Calculated properties

With RPBE, we obtain for gadolinium scandium oxide in Pnma, orthorhombic a formation energy of -3.3 eV/atom.

Calculations on Cs1 Gd1 Te3 Zn1 in Cmcm, orthorhombic with DFT-PBE (remark: in its own antiferromagnetic order) yield a magnetic moment of 0.0 μB/atom.

Calculations on In3 Yb1 in Pm-3m, cubic with r²SCAN+rVV10 yield a cohesive energy of 3.05 eV per atom.

Calculations on S3 Ta1 Tl1 in Pnma, orthorhombic (using the r²SCAN-relaxed structure) with r²SCAN with its own U and V yield a calculated band gap of 1.3 eV. In experiments on it, the band gap is 0.78 eV (chain structure of edge-sharing double octahedra, powder, optical measurement).

Calculations on Ge1 In2 Na2 S6 in Cc, monoclinic with r²SCAN+D4 yield a volume of 25 Å³/atom. Experimentally, it has a volume of 25.07 Å³/atom (293 K, diffraction).

With PBE0, we obtain for dithallium tritelluride in Cc, monoclinic a formation energy of -0.2 eV/atom. In experiments on Tl2Te3 (C2/c), the formation enthalpy is -90.2 kJ/mol (at 298 K, by electromotive force measurements).

Calculations on alpha-aluminum oxide hydroxide with SCAN yield a volume of 7 Å³/atom. Experiment gives it a volume of 7.37 Å³/atom (diffraction).

Calculations on Ca3ZrSi2O9 in P21/c with PBE0 yield a calculated least direct gap of 7.30 eV.

With r²SCANh, we obtain for ZrTe3O8 in Ia-3 a lattice constant a of 11.374 Å. In experiments on it, a = 11.308 Å (293 K, diffraction).

With vdW-DF2, we obtain for FeSi2 in Cmce a calculated band gap of 0.4 eV. In the lab, it shows a band gap of 0.83 eV (β, single crystal, indirect, p-type, extrapolated to 0 K, exciton binding energy of 12.6 meV assumed, optical absorption).

Calculations on orthorhombic lead dichloride with DFT-HSE06 yield a lattice constant a of 7.767 Å, a lattice constant b of 4.555 Å and a lattice constant c of 9.400 Å. Experiment gives it a = 7.605 Å (compiled crystal data, on the paper's own axes).

With DFT-r2SCAN, we obtain for sigma-phase Ta2Al a formation energy of -0.3 eV/atom. In the lab, it shows a formation enthalpy of -34.2 kJ/mol (298 K, Knudsen effusion mass spectrometry).